r2SCAN run on YScB₈ in #127 finished: incompressibility = 183 GPa
r2SCAN run on Hf2CoH5 in I4cm finished: formation energy from the elements = -0.38 eV per atom
r2SCAN+rVV10 run on YMn2PO in Cmcm finished: largest atom-resolved magnetic moment = 3.47 Bohr magnetons, spontaneous magnetization = 0.11 T, Fermi-level spin polarization magnitude = 8 %
vdW-DF-cx run on NaRhSnBr₆ in #146 finished: formation energy from the elements = -0.78 eV per atom
r2SCAN run on LiScZrO4 in P2/c finished: mean atomic volume = 12.3 Å³/atom
r2SCAN+U run on TiO2 in Fd-3m, no spin finished: formation energy from the elements = -3.10 eV per atom; vs experiment: TiO2 (tetragonal (γ)): formation enthalpy = -944 kJ/mol, or -3.26 eV/atom (298 K)
r2SCAN+rVV10 run on beta-NaVO₃ in #62 finished: net magnetization = 0.00 μ_B/atom
r2SCAN+rVV10 run on Ra₂TiTcO₆ in #38 finished: mean atomic volume = 13.4 Å³/atom
r2SCAN run on RbB₅C in #139 finished: shear modulus μ = 143.2 GPa, elastic modulus = 327 GPa
r2SCAN run on Ti₂CO in #12 finished: shear modulus μ = 160.9 GPa, elastic modulus = 394 GPa
r2SCAN with spin-orbit coupling, self-consistent run on RbOsO₃ in #194 finished: magnetic anisotropy constant K (r²SCAN, self-consistent) = -12.17 MJ/m³, MAE per magnetic atom (r2SCAN, self-consistent) = -5.276 meV
r2SCAN run on Sc2Mn3Si in P63/mmc finished: formation energy from the elements = -0.37 eV per atom
HSE06 run on Pb₄Hg₃Br₁₀ in #97 finished: calculated minimum vertical gap between the valence and conduction bands = 2.15 eV
r2SCAN run on Fe₈N₇ in #166 finished: mean atomic volume = 10.9 Å³/atom
r2SCAN+rVV10 run on Ba₄Zr₅O₈N₄ in #139 finished: net magnetization = 0.00 μ_B/atom
r2SCAN run on CoRuP in #129 finished: mean atomic volume = 12.6 Å³/atom
r2SCAN run on KYS₂ in #166 finished: calculated band gap = 2.74 eV; vs experiment: KYS2 (R-3m): band gap = 4.01 eV (doped, band edge in photoluminescence excitation)
r2SCAN run on LaAuSn in P-6m2, no spin finished: crystal density = 9.54 g/cc, energy of cohesion = 4.45 eV per atom, DOS(EF) = 0.243 per eV per atom
r2SCAN run on RbCuF₄ in #63 finished: crystal density = 3.98 g/cc, energy above the convex hull of competing phases = 16 meV atom⁻¹, energy of cohesion = 3.55 eV per atom
r2SCAN run on Na₂MgCuH₆ in #225 finished: mean atomic volume = 9.8 Å³/atom
HSE06 run on Cs₃Sb₇ in #161 finished: calculated minimum vertical gap between the valence and conduction bands = 1.87 eV
r2SCAN+U run on UV₂O₆ in #162 finished: crystal density = 7.04 g/cc, energy above the convex hull of competing phases = 63 meV atom⁻¹
r2SCAN run on Ba₂CaGa₂Al₂ in #71 finished: net magnetization = 0.00 μ_B/atom
the learned potential PET-OMATPES, at its own relaxed structure and not DFT's run on Rb2Mn2OsO6 in P-31m finished: equilibrium volume predicted by a machine-learned interatomic potential = 14.80 Å³/atom, formation energy from a machine learning potential at its own optimized geometries = -1.641 eV per atom, energy relative to competing phases from a machine-learning potential at its own optimized geometries = 164 meV atom⁻¹
r2SCAN+U run on Ce₄U₃O₁₂ in #164 finished: formation energy from the elements = -3.72 eV per atom
r2SCAN+D4, harmonic run on RhO(OH) in #160 finished: min ω_opt(Γ) (r2SCAN, < 0 if imaginary) = 504 cm^-1, highest Γ-point phonon frequency without LO-TO splitting (r2SCAN) = 1682 cm^-1, r2SCAN frequency of the softest cell-doubling mode (imaginary shown as negative) = 43 cm^-1, frequency of the most unstable phonon mode from r2SCAN (negative, or 0 if all modes are stable) = 0 cm^-1, highest r2SCAN phonon frequency = 2364 cm^-1, r2SCAN phonon frequency averaged over all modes = 681 cm^-1
PBE run on Ca2AuSb in Fm-3m finished: formation energy from the elements = -0.92 eV per atom
r2SCANh run on GaTaO₄ in #12 finished: calculated band gap = 5.62 eV; vs experiment: GaTaO4 (P2/c): band gap = 4.61 eV (powder, diffuse reflectance)
r2SCAN run on RbCaSb in P4/nmm finished: net magnetization = 0.00 μ_B/atom
r2SCAN run on AgFe(CO₃)₂ in #148 finished: crystal density = 4.37 g/cc, energy above the convex hull of competing phases = -15 meV atom⁻¹, energy of cohesion = 5.29 eV per atom
r2SCAN run on Mo₃P₄ in #187 finished: mean atomic volume = 15.2 Å³/atom
r2SCAN+U run on CuCoF₆ in #15 finished: energy of the lowest non-ferromagnetic order relative to the ferromagnetic state = -149 meV per magnetic atom